1. AlBN2 (Cm), +1.6% biaxial strain in the (100) plane, other dimensions held: PET-MAD-S 1.6 (machine-learned potential) energy relative to the unstrained cell 11.02 meV/atom, mean in-plane stress, positive in tension 11.94 GPa
2. GeSnO3 (Pm-3m): LDA Poisson's ratio (Hill average) 0.306, longitudinal speed of sound in a polycrystal 6.776 km/s, transverse speed of sound in a polycrystal 3.584 km/s, elastic Debye temperature 515.3 K
3. Al3B5N8 (Pmm2), at 1.5 GPa: rev-vdW-DF2 longest distance from N to its first shell of neighbours 1.714 Å, change in volume -3.774 %
4. SiO2 (silica) (P1), -3.6% biaxial strain in the (001) plane: PET-MAD-S 1.6 (machine-learned potential) volume 16.1 Å³/atom; vs measured: unstrained SiO2 (P1): volume = 14.74 Å³/atom (diffraction)
5. Hg3S2Se (P3m1), at 4 GPa: Stillinger-Weber (force field) volume 24.6 Å³/atom
6. TaLaBa2O6 (P4/mmm): r²SCAN volume 16.7 Å³/atom
7. MoTe2 (molybdenum ditelluride), atomically thin sheet, +1% biaxial strain in its plane: HSE calculated band gap 1.70 eV
8. Ga3P2Sb (I-4m2): r²SCAN volume 23.1 Å³/atom
9. PbGeCS (P3m1), -1.5% biaxial strain in the (0001) plane, other dimensions held: PBE+D3 (remark: doubtful) density of states within about 0.2 eV of the Fermi level 0.095 states/eV per atom
10. HfN (hafnium nitride) (P63mc): r²SCAN volume 14.6 Å³/atom; vs measured: HfN (Fm-3m): volume = 11.53 Å³/atom (diffraction)
11. ordered Mg0.5Cd0.5Se (I-42d): revPBE+D3(BJ) formation energy -0.85 eV/atom
12. Sc3InN4 (P21/m), +1.5% uniaxial strain along [100]: PBE0 calculated band gap 2.68 eV
13. VTiHf2N4 (P2/m): MACE-MPA-0 (machine-learned potential) lowest optical phonon at the zone centre (negative if imaginary) 70.91 cm⁻¹
14. Fe (iron) (I4/mmm), +6.75% shear strain between [100] and [001]: GGA-PBE density of states within about 0.4 eV of the Fermi level 1.300 states/eV per atom, largest spin moment on one atom 1.587 μB, energy relative to the unstrained cell 24.87 meV/atom, shear stress 11.07 GPa; vs measured: unstrained Fe (fcc, Fm-3m): ordered moment = 0.7 μB (for Fe, metastable fcc phase)
15. VTaLi2O6 (R3): optB88-vdW hole mass (harmonic mean over directions) 2.063 m_e
16. C (carbon), atomically thin sheet, +0.8% biaxial strain in its plane: PET-OMat-S (machine-learned potential) energy relative to the unstrained cell 4.236 meV/atom, mean in-plane stress, positive in tension 3.166 N/m